Calculated properties

Q: What does PET-OMAD-S+D3(BJ) (machine-learned potential) give for AlInSe3 [Cmc21]?
A: The volume is 24.1 Å³ per atom.

Task: estimate the r²SCAN result for BiSr2KO5 [Immm].
Answer: volume 17.0 Å³ per atom

Task: estimate the SevenNet-l3i5+D3(BJ) (machine-learned potential) result for AgNCO [P21/m].
Answer: volume 14.4 Å³ per atom
As measured, AgNCO (P21/m) has a volume of 14.89 Å³/atom (diffraction).

Q: What does r²SCAN give for Al2In6Sb3P3As2 [Cm]?
A: The volume is 28.3 Å³ per atom.

Q: What does GGA-PBEsol give for Hg5S2Se3 [Cm]?
A: The volume is 27.6 Å³ per atom.

Q: What does DFT-LDA give for VMo3Te2Se6 [Pm]?
A: The volume is 20.4 Å³ per atom.

Q: What does AM05 give for Zn3Mg2O5 [C2]?
A: The volume is 11.9 Å³ per atom.

Q: What does PET-OMat-S (machine-learned potential) give for Ge4RuP4 [P1]?
A: The volume is 18.6 Å³ per atom.

Q: What does PET-OMat-S (machine-learned potential) give for NiFeMo2Ti12 [Cmmm]?
A: The volume is 15.9 Å³ per atom.

Q: What does r²SCAN give for V2ZrHfC3N [P2/m]?
A: The volume is 10.6 Å³ per atom.

Q: What does r²SCAN+D3(BJ) give for Sn3TaS6Se2 [Pm]?
A: The volume is 23.5 Å³ per atom.

Q: What does GGA-PBEsol give for Pt2RuSc3 [P-3m1]?
A: The volume is 16.7 Å³ per atom.

Q: What does GGA-PBEsol give for NaTmS2 [R-3m]?
A: The volume is 21.6 Å³ per atom.
Experimentally, it has a volume of 21.88 Å³/atom (293 K, diffraction).

Q: What does GGA-PBEsol give for Pd2AgAuZn [Cmcm]?
A: The volume is 15.1 Å³ per atom.

Q: What does GGA-PBEsol give for TaNbS5 [C2]?
A: The volume is 20.3 Å³ per atom.

Task: estimate the HISS result for Sn4Pt2Rh [C2/m].
Answer: volume 20.4 Å³ per atom

Task: estimate the GGA-PBEsol result for VTi2S3 [P6322].
Answer: volume 13.8 Å³ per atom

Q: What does r²SCAN give for Cr8B3C [C2]?
A: The volume is 9.1 Å³ per atom.

Task: estimate the MACE-MPA-0 (machine-learned potential) result for ZnNi6Hf [P-6m2].
Answer: volume 12.3 Å³ per atom

Q: What does HSE give for cubic CaSiO3 perovskite [Pm-3m]?
A: The volume is 9.1 Å³ per atom.
Measurements on CaSiO3 (P-1) find a volume of 12.56 Å³/atom (diffraction).

Task: estimate the r²SCAN result for HgMnRb2Cl6 [Fm-3m] (remark: not the ground state).
Answer: volume 27.5 Å³ per atom

Q: What does GGA-PBEsol give for RuCoSi2 [P21]?
A: The volume is 11.9 Å³ per atom.

Task: estimate the MACE-MPA-0+D3(BJ) (machine-learned potential) result for CdHg2S3 [I-4m2].
Answer: volume 25.8 Å³ per atom

Q: What does GGA-PBEsol give for MgZn3S2Se2 [Pm]?
A: The volume is 21.6 Å³ per atom.

Task: estimate the HSE result for CuScSrSeTe2 [Cmcm].
Answer: volume 26.0 Å³ per atom

Q: What does r²SCAN give for CdAgCuI4 [C2]?
A: The volume is 35.7 Å³ per atom.

Task: estimate the GGA-PBEsol result for Pb3Sn3O8 [Pm].
Answer: volume 16.7 Å³ per atom

Q: What does r²SCAN give for Zr5Ru4Cu [P4/mmm]?
A: The volume is 17.3 Å³ per atom.

Q: What does GGA-PBEsol give for Y3IrPd2Al3 [P-62m]?
A: The volume is 19.2 Å³ per atom.

Q: What does GGA-PBEsol give for Al5Ga4Zn [P2/m]?
A: The volume is 16.4 Å³ per atom.

Q: What does GGA-PBEsol give for Ru5FeTi3Si3 [Imm2]?
A: The volume is 12.8 Å³ per atom.

Task: estimate the r²SCAN0 result for NaAgZnSnS4 [I-4].
Answer: volume 23.6 Å³ per atom